Simulation summary

At the MACE-MPA-0 (machine-learned potential) level, triclinic CsAuS2O8 (P-1, no. 2) shows a polycrystalline shear modulus in the Voigt-Reuss-Hill approximation of 8.32 GPa, a Young's modulus E in the Hill approximation of 21.16 GPa, a Voigt-Reuss-Hill Poisson ratio ν_VRH of 0.271, a v_L (polycrystal) of 2.540 km/s, a polycrystalline transverse sound velocity of 1.424 km/s and a θ_D^el of 181.4 K.

According to HSE06+D3, tetragonal CH4N2Se (P-421m, no. 113) (biaxially strained by +3% in the (001) plane) has a volume of 15 Å3/atom.

According to PET-OMAD-S (machine-learned potential), Ti2ZnRh5 (I4/mmm) has an E_f of -0.7 eV per atom.

According to PET-OMat-S (machine-learned potential), tetragonal HfZnPd6 (P4/mmm, no. 123) has a bulk elastic modulus of 156 GPa.

According to PET-MAD-S 1.6 (machine-learned potential), orthorhombic InAl3P3As (Pmm2, no. 25) has an E_f of -0.6 eV per atom.

According to r²SCAN+D3(BJ), monoclinic Pd4Te3SeI8 (Cm, no. 8) has an a of 13.95 angstrom, a unit-cell parameter b of 7.979 angstrom, a length of lattice vector c of 9.354 angstrom, a volumetric mass density of 6.508 g/cm^3, a mean nearest-neighbour (NN) spacing of 2.721 angstrom and a lattice parameter β (conventional cell) of 111.2 deg.

At the HSE level, tetragonal Be2CuGaTe4 (I-42m, no. 121) shows an elastic tensor component C33 of 88.72 GPa, an elastic tensor component C44 of 43.40 GPa, a Voigt-Reuss-Hill Poisson ratio ν_VRH of 0.247, a v_L (polycrystal) of 4.271 km/s, a polycrystalline transverse sound velocity of 2.477 km/s and a θ_D^el of 280.5 K.

According to rVV10, hexagonal SiHBr3 (P63, no. 173) (P = 8 GPa) has a min. optical phonon freq. at Γ (imag. as negative) of 73.14 cm⁻¹.

According to GGA-PBEsol, hexagonal IrPb (P63/mmc, no. 194) has a volume of 21 Å3/atom. Experiment gives IrPb (P63/mmc) a volume of 19.21 Å³/atom (diffraction).

According to r²SCAN, monoclinic NbWCN (Pm, no. 6) (biaxially strained by -1.5% in the (001) plane) has a distance from tungsten to the furthest atom in its first coordination sphere of 2.102 angstrom and an ε_zz (z normal to the (001) plane) of 1.123 %.

According to GFN1-xTB (tight binding), rhombohedral Ti3NiS6 (R-3, no. 148) (biaxially strained by +1.6% in the (0001) plane) (remark: doubtful: it relaxed to a cell whose proportions differ from the given one's by over 8%) has a volume of 17 Å3/atom. Measurements on unstrained Ti3NiS6 (R-3) find a volume of 16.95 Å³/atom (diffraction).

According to GGA-PBEsol, monoclinic TaAlSi (P21/m, no. 11) has a volume of 15 Å3/atom.

According to HISS, orthorhombic Ga4AlInN6 (Cmmm, no. 65) (ε_[001] = -1.6%, uniaxial) has a calculated energy gap of 2.1 eV.

According to HSE12, trigonal SrMgNi2Si2 (P-3m1, no. 164) has a DOS near E_F (about ±0.2 eV) of 0.257 states/eV per atom.

At the GGA-PBEsol level, orthorhombic CaVO3 shows a θ_D^el of 750.6 K. In the lab, it shows a Debye temperature of 368 K.

At the PET-OMAD-S (machine-learned potential) level, AgIn (Pm-3m) shows a structural energy difference relative to the P4mm form of 33.13 meV/atom.

According to DD-RSH-CAM, orthorhombic C2N2Te3 (Pnma, no. 62) has a calculated direct gap E_g,dir of 3.004 eV.

At the GGA-PBEsol level, hexagonal Mg7Pb (P-6m2, no. 187) (remark: without LO-TO splitting) shows a maximum zone-center phonon frequency (no LO-TO splitting) of 246 cm⁻¹.

At the WC level, trigonal MgCdBe2Se4 (P3m1, no. 156) shows an average electron effective mass of 0.17 m_e.

At the N12 level, monoclinic Cu2HgPbSeTe3 (Cm, no. 8) shows a DOS near E_F (about ±0.2 eV) of 0.251 states/eV per atom.

According to GGA-PBEsol, cubic BaSmPt4 (F-43m, no. 216) has an E_f of -0.8 eV per atom.

At the GGA-PBEsol level, cubic HfFe4Pt (F-43m, no. 216) (up-up-down-down spin configuration) shows a magnetic moment per atom of 0.0 μB/atom.

At the GGA-PBEsol level, Mg4RhPd2Ag (R-3m) (+3% biaxial strain in the (11-20) plane) shows a volume of 16 Å3/atom.

At the HISS level, monoclinic C14H18Au2Cl4N2 (C2/m, no. 12) shows a calculated direct gap E_g,dir of 3.210 eV.